DFT results

MACE-MPA-0 (machine-learned potential) run on Mo5Sn (space group Cmmm) finished: mean atomic volume = 16.5 Å³ per atom
DFT-r2SCAN run on Ta3Ru4Cu (space group Pmmm) finished: mean atomic volume = 15.0 Å³ per atom
DFT-r2SCAN run on Ni5Sn (space group Cmmm) finished: mean atomic volume = 11.8 Å³ per atom
SCAN run on Ca2SeH2 (space group I4/mmm) finished: mean atomic volume = 16.7 Å³ per atom
DFT-HSE06 run on HfZrNiGa3 (space group R3m) finished: mean atomic volume = 16.0 Å³ per atom
WC run on TiZnIn2 (space group P4/mmm) finished: mean atomic volume = 18.3 Å³ per atom
r²SCAN+rVV10 run on ZrTiSe4 (space group P2/m) finished: mean atomic volume = 23.8 Å³ per atom [experiment: volume 23.13 Å³/atom (diffraction)]
DFT-PBEsol run on Rb2HgO2 (space group I4/mmm), -3% (110) biaxial strain finished: mean atomic volume = 23.1 Å³ per atom [experiment: unstrained Rb2HgO2 (I4/mmm): volume 24.39 Å³/atom (diffraction)]
DFT-PBEsol run on Li3AgGe2O6 (space group P2_1) finished: mean atomic volume = 11.9 Å³ per atom
PET-MAD-S 1.6 (machine-learned potential) run on Zr3Ti6CN2 (space group C2/m) finished: mean atomic volume = 15.3 Å³ per atom
rVV10 run on CTe2 (carbon ditelluride) (space group Ibam) finished: mean atomic volume = 33.2 Å³ per atom
DFT-r2SCAN run on NiAs-type NiTe (space group P63/mmc) finished: mean atomic volume = 18.3 Å³ per atom [experiment: volume 18.15 Å³/atom (diffraction)]
BLYP run on Mg3Zr (space group Cmmm) finished: mean atomic volume = 23.0 Å³ per atom
HSE06+D3 run on NiO2 (nickel(IV) oxide) (space group P6_3mc) finished: mean atomic volume = 10.0 Å³ per atom
OFR2 run on CuAu-type InGaP2 finished: mean atomic volume = 22.6 Å³ per atom
DFT-r2SCAN run on Ca2CuO3 (dicalcium cuprate) (space group Immm), +0.5% uniaxial deformation along [001] finished: mean atomic volume = 12.4 Å³ per atom [experiment: unstrained Ca2CuO3 (Immm): volume 12.56 Å³/atom (diffraction)]
SCAN+rVV10 run on Au2AsPO8 (space group C2), +2.4% uniaxial deformation along [010] (remark: doubtful: it relaxed to a cell whose proportions differ from the given one's by over 8%) finished: mean atomic volume = 14.1 Å³ per atom
DFT-PBEsol run on Ba4O3 (space group P-43m) finished: mean atomic volume = 31.1 Å³ per atom
PET-MAD-S 1.6 (machine-learned potential) run on BaHfV2O8 (space group P-3m1) finished: mean atomic volume = 16.6 Å³ per atom
r²SCAN+D4 run on Ag3SO4F (space group P-43m), -1% uniaxial deformation along [110] finished: mean atomic volume = 13.6 Å³ per atom
DFT-r2SCAN run on W6Ge2P (space group P-62m) finished: mean atomic volume = 14.9 Å³ per atom
DFT-HSE06 run on K2AuAs (space group Cmcm) finished: mean atomic volume = 30.1 Å³ per atom
DFT (LDA) run on CsRb2Au3P2 (space group R-3m) finished: mean atomic volume = 26.5 Å³ per atom
DFT-r2SCAN run on Hf2SnGeO8 (space group Cmmm) finished: mean atomic volume = 11.6 Å³ per atom